DFT results

CuInTe$_{2}$ (Pmn2$_{1}$, orthorhombic), +3% biaxial strain in the (001) plane by r2SCAN+D4 → computed energy gap 0.00 eV; vs measured: unstrained CuInTe2 (I-42d): band gap 0.95 eV
Ba$_{3}$ZnTaNbO$_{9}$ (P3m1, trigonal), on the lattice of Sr3ZnTaNbO9 by evGW0@r2SCAN → computed energy gap 5.14 eV
Ba$_{2}$Mg$_{4}$AlSn$_{3}$ (P$\bar{4}$m2, tetragonal) by MGGAC → computed energy gap 0.00 eV
Hf$_{6}$CoSe$_{2}$ (P$\bar{6}$2m, hexagonal) by OFR2 → computed energy gap 0.00 eV